- tantalum mononitride (TaN) [P63mc]: GGA-PBE volume 13.2 A^3/atom; vs observed: TaN (P6/mmm): volume 11.28 Å³/atom (diffraction)
- PdNi2ZnSb4 [P2/m], +3% (100) biaxial strain: MACE-MPA-0 (machine-learned potential) volume 20.5 A^3/atom
- MgZrCSe [P3m1]: GGA-PBE volume 22.3 A^3/atom
- KFeSSe [Cc], +1.2% (001) biaxial strain: GGA-PBE (remark: not the ground state) volume 26.7 A^3/atom
- HfZrNb2O8 [Pm], +0.75% uniaxial strain along [001]: GGA-PBEsol volume 10.9 A^3/atom
- Ni2GaAs [Pmc21], +2% (001) biaxial strain: GGA-PBEsol volume 13.4 A^3/atom
- GeSi7 [R3]: LDA volume 17.9 A^3/atom
- AuAgPb3 [C2], uniaxial strain ε = -1.5% along [001]: GGA-PBEsol volume 25.1 A^3/atom